DFT results

Within r2SCAN, B3N2As (I-4m2) (at 2.5 GPa) is found to have a lattice parameter along the a axis of 2.836 Å, a lattice constant c of 12.11 Å, a D_calc of 4.615 g/cm3, an average nearest-neighbour interatomic distance of 1.701 Å, a shortest bond length from B to its first coordination sphere of 1.651 Å and a distance from boron to the furthest atom in its first coordination sphere of 1.653 Å. monoclinic Na3TaSe3S (Cm) was studied in HSE06, where its lattice parameter along the a axis equals 8.983 Å, its unit-cell parameter b equals 9.165 Å, its lattice constant c equals 7.501 Å, its D_calc equals 3.424 g/cm3, its average nearest-neighbour interatomic distance equals 2.514 Å and its conventional-cell β equals 125.4 deg. Within r2SCAN, monoclinic WAs2 (tungsten diarsenide) (C2/m) ((001) plane strained biaxially by +0.5%) is found to have a lattice parameter along the a axis of 9.117 Å, a unit-cell parameter b of 3.365 Å, a lattice constant c of 7.700 Å, a D_calc of 10.79 g/cm3, an average nearest-neighbour interatomic distance of 2.549 Å and a shortest bond length from As to its first coordination sphere of 2.444 Å. When WAs2 (C2/m) is measured, a = 9.079, b = 3.318, c = 7.692 Å (on the paper's own axes). monoclinic Sc2Ti4O11 (C2/m) was studied in HSE06, where its lattice parameter along the a axis equals 14.96 Å, its unit-cell parameter b equals 3.548 Å, its lattice constant c equals 9.681 Å, its D_calc equals 3.817 g/cm3, its average nearest-neighbour interatomic distance equals 1.865 Å and its conventional-cell β equals 129.3 deg. tetragonal CuPtB2 (I-4m2) (at 4.5 GPa) was studied in r2SCAN, where its lattice parameter along the a axis equals 3.758 Å, its lattice constant c equals 6.991 Å, its D_calc equals 9.429 g/cm3, its average nearest-neighbour interatomic distance equals 1.872 Å and its average Cu-site bond length (4 nearest neighbors) equals 2.093 Å. tetragonal YZr2N3 (I4/mmm) was studied in r2SCAN, where its lattice parameter along the a axis equals 3.311 Å, its lattice constant c equals 14.01 Å, its D_calc equals 6.774 g/cm3 and its average nearest-neighbour interatomic distance equals 2.284 Å. trigonal MgLaCuP2 (P3m1) ((11-20) plane strained biaxially by -2.4%) was studied in r2SCAN, where its lattice parameter along the a axis equals 4.090 Å, its lattice constant c equals 6.757 Å, its D_calc equals 4.801 g/cm3, its average nearest-neighbour interatomic distance equals 2.534 Å, its shortest bond length from Cu to its first coordination sphere equals 2.430 Å and its distance from copper to the furthest atom in its first coordination sphere equals 2.527 Å. Within r2SCAN, rhombohedral ordered In0.6Ga0.4As0.8Sb0.2 (R3m) is found to have a lattice parameter along the a axis of 4.258 Å, a lattice constant c of 52.48 Å, a D_calc of 5.473 g/cm3 and an average nearest-neighbour interatomic distance of 2.557 Å. Within HSE06, tetragonal Sr2ZnTe2F2 (P-4m2) is found to have a lattice parameter along the a axis of 4.237 Å, a lattice constant c of 9.440 Å, a D_calc of 5.229 g/cm3 and an average nearest-neighbour interatomic distance of 2.581 Å. Within HSE06, trigonal SrAg2Se2 (P-3m1) is found to have a lattice parameter along the a axis of 4.461 Å, a lattice constant c of 7.257 Å, a D_calc of 6.125 g/cm3, an average nearest-neighbour interatomic distance of 2.829 Å and a shortest interatomic distance involving Ag of 2.758 Å. tetragonal Sc6CoNi3Zn2 (I4mm) ((001) plane strained biaxially by +1.6%) was studied in r2SCAN, where its lattice parameter along the a axis equals 4.576 Å, its lattice constant c equals 19.14 Å, its D_calc equals 5.266 g/cm3, its average nearest-neighbour interatomic distance equals 2.761 Å, its shortest bond length from Zn to its first coordination sphere equals 2.862 Å and its distance from zinc to the furthest atom in its first coordination sphere equals 3.273 Å. rhombohedral InVO2 (R-3m) was studied in r2SCAN, where its lattice parameter along the a axis equals 2.990 Å, its lattice constant c equals 20.10 Å, its D_calc equals 6.331 g/cm3, its average nearest-neighbour interatomic distance equals 2.089 Å, its shortest bond length from O to its first coordination sphere equals 2.014 Å and its distance from oxygen to the furthest atom in its first coordination sphere equals 2.014 Å. Within HSE06, trigonal Cd3Zn3SeTe5 (P3m1) (+3% axial strain in the [0001] direction) is found to have a lattice parameter along the a axis of 4.395 Å, a lattice constant c of 22.64 Å, a D_calc of 5.484 g/cm3, an average nearest-neighbour interatomic distance of 2.705 Å, a shortest bond length from Zn to its first coordination sphere of 2.508 Å and a distance from zinc to the furthest atom in its first coordination sphere of 2.705 Å. Within r2SCAN, Heusler ScCu2Ga is found to have a lattice parameter along the a axis of 6.132 Å, a D_calc of 6.966 g/cm3 and an average nearest-neighbour interatomic distance of 2.655 Å. As measured, it has a = 6.158 Å (diffraction). Within HSE06, Mg3ZnSe4 (Cmmm) is found to have a lattice parameter along the a axis of 7.666 Å, a unit-cell parameter b of 10.87 Å, a lattice constant c of 3.834 Å, a D_calc of 4.719 g/cm3 and an average nearest-neighbour interatomic distance of 2.698 Å. CdPtSn2O6 (Cmmm) was studied in r2SCAN, where its lattice parameter along the a axis equals 7.491 Å, its unit-cell parameter b equals 10.35 Å, its lattice constant c equals 3.247 Å, its D_calc equals 8.454 g/cm3, its average nearest-neighbour interatomic distance equals 2.066 Å and its shortest bond length from O to its first coordination sphere equals 2.003 Å. Within HSE06, CaC2-type barium peroxide is found to have a lattice parameter along the a axis of 3.805 Å, a lattice constant c of 6.857 Å, a D_calc of 5.666 g/cm3, an average nearest-neighbour interatomic distance of 1.877 Å, a shortest bond length from Ba to its first coordination sphere of 2.694 Å and a distance from barium to the furthest atom in its first coordination sphere of 2.789 Å. Measurements on it find a = 3.816, c = 6.851 Å (C11, tetragonal) and a density of 5.43 g/cm³ (tetragonal). triclinic ordered Zn1.5Hg0.5WO4 (P1) (+1.2% axial strain in the [001] direction) was studied in r2SCAN, where its lattice parameter along the a axis equals 4.788 Å, its unit-cell parameter b equals 6.718 Å, its lattice constant c equals 7.070 Å, its D_calc equals 7.533 g/cm3, its average nearest-neighbour interatomic distance equals 1.900 Å and its shortest bond length from Hg to its first coordination sphere equals 2.356 Å. Within r2SCAN, 2H-silicon carbide (P6_3mc) (-1.2% axial strain in the [1-100] direction) is found to have a lattice parameter along the a axis of 3.049 Å, a lattice constant c of 5.051 Å, a D_calc of 3.252 g/cm3, an average nearest-neighbour interatomic distance of 1.870 Å, a shortest bond length from Si to its first coordination sphere of 1.870 Å and a distance from silicon to the furthest atom in its first coordination sphere of 1.895 Å. As measured, unstrained SiC (2H (wurtzite), P63mc) has a = 3.08, c = 5.05 Å. As measured, unstrained SiC (2H wurtzite, P63mc) has a density of 3.2 g/cm³ (single crystal, X-ray density, X-ray diffraction). Within r2SCAN, monoclinic ordered Sn0.5Ge1.5C (Cm) is found to have a lattice parameter along the a axis of 11.98 Å, a unit-cell parameter b of 3.333 Å, a lattice constant c of 5.391 Å, a D_calc of 6.060 g/cm3, an average nearest-neighbour interatomic distance of 1.907 Å and a conventional-cell β of 113.3 deg. Within r2SCAN, orthorhombic Al2B3N5 (Imm2) is found to have a lattice parameter along the a axis of 2.759 Å, a unit-cell parameter b of 13.72 Å, a lattice constant c of 4.001 Å, a D_calc of 3.429 g/cm3 and an average nearest-neighbour interatomic distance of 1.638 Å. EuGe2-type barium disilicide ((11-20) plane strained biaxially by -0.75%) was studied in r2SCAN, where its lattice parameter along the a axis equals 4.038 Å, its lattice constant c equals 5.338 Å, its D_calc equals 4.238 g/cm3, its average nearest-neighbour interatomic distance equals 2.714 Å, its shortest bond length from Si to its first coordination sphere equals 2.426 Å and its distance from silicon to the furthest atom in its first coordination sphere equals 2.437 Å. Experimentally, BaSi2 (high-pressure form, EuGe2 type, P-3m1) has a density of 4.26 g/cm³. Experimentally, unstrained BaSi2 (P-3m1) has a = 4.047, c = 5.33 Å (diffraction). tetragonal Zr2Ge (I4/mcm) was studied in r2SCAN, where its lattice parameter along the a axis equals 6.674 Å, its lattice constant c equals 5.398 Å, its D_calc equals 7.046 g/cm3, its average nearest-neighbour interatomic distance equals 2.806 Å and its average bond length from Ge to its 10 closest atoms equals 2.828 Å. Within r2SCAN, rhombohedral CaCN2 (calcium cyanamide) (R-3m) is found to have a lattice parameter along the a axis of 3.688 Å, a lattice constant c of 14.83 Å, a D_calc of 2.284 g/cm3, an average nearest-neighbour interatomic distance of 1.539 Å and an average bond length from Ca to its 6 closest atoms of 2.465 Å. When CaCN2 (R-3m) is measured, a = 3.701, c = 14.714 Å (diffraction) and the density is 2.292 g/cm³ (293 K). orthorhombic Sr2Ta2O7 (strontium pyrotantalate) (Cmcm) was studied in r2SCAN, where its lattice parameter along the a axis equals 3.958 Å, its unit-cell parameter b equals 27.32 Å, its lattice constant c equals 5.702 Å, its D_calc equals 6.995 g/cm3, its average nearest-neighbour interatomic distance equals 2.042 Å and its shortest bond length from O to its first coordination sphere equals 1.861 Å. In the lab, Sr2Ta2O7 (Cmcm) shows a = 3.938, b = 27.199, c = 5.693 Å (on the paper's own axes). Within r2SCAN, YZrCd2 (P4/mmm) is found to have a lattice parameter along the a axis of 3.599 Å, a lattice constant c of 7.302 Å, a D_calc of 7.109 g/cm3, an average nearest-neighbour interatomic distance of 3.096 Å and an average bond length from Cd to its 9 closest atoms of 3.162 Å. Hf2Nb5 (R-3m) was studied in r2SCAN, where its lattice parameter along the a axis equals 4.736 Å, its lattice constant c equals 20.61 Å, its D_calc equals 10.22 g/cm3 and its average nearest-neighbour interatomic distance equals 2.883 Å. tetragonal Zn2PS4 (I-42m) was studied in r2SCAN (remark: doubtful), where its lattice parameter along the a axis equals 5.414 Å and its average Zn-site bond length (4 nearest neighbors) equals 2.339 Å. Within r2SCAN, trigonal In4Al2PAs5 (P3m1) is found to have a lattice parameter along the a axis of 4.181 Å, a lattice constant c of 20.68 Å, a D_calc of 4.876 g/cm3 and an average nearest-neighbour interatomic distance of 2.525 Å. Within r2SCAN, rhombohedral Ti2GaN (R-3m) (at 5 GPa) is found to have a lattice parameter along the a axis of 2.964 Å, a lattice constant c of 19.82 Å, a D_calc of 5.928 g/cm3, an average nearest-neighbour interatomic distance of 2.235 Å, a shortest bond length from Ga to its first coordination sphere of 2.746 Å and a distance from gallium to the furthest atom in its first coordination sphere of 2.964 Å. In the lab, Ti2GaN (hexagonal, P63/mmc) at ambient pressure shows a density of 5.75 g/cm³ (from lattice parameters). rhombohedral GeBi2SeTe3 (R3m) was studied in r²SCAN+rVV10, where its lattice parameter along the a axis equals 4.265 Å, its lattice constant c equals 41.60 Å, its D_calc equals 7.238 g/cm3, its average nearest-neighbour interatomic distance equals 2.958 Å, its shortest bond length from Ge to its first coordination sphere equals 2.829 Å and its distance from germanium to the furthest atom in its first coordination sphere equals 3.197 Å. Within r2SCAN, cubic perovskite cesium magnesium chloride (at 1 GPa) is found to have a lattice parameter along the a axis of 5.034 Å, a D_calc of 3.431 g/cm3, an average nearest-neighbour interatomic distance of 2.726 Å, a shortest bond length from Mg to its first coordination sphere of 2.517 Å, a distance from magnesium to the furthest atom in its first coordination sphere of 2.517 Å and a ΔV/V_0 of -2.597 %. As measured, CsMgCl3 (hexagonal, CsNiCl3 type, P63/mmc) at ambient pressure has a density of 3.09 g/cm³ (single crystal, X-ray density).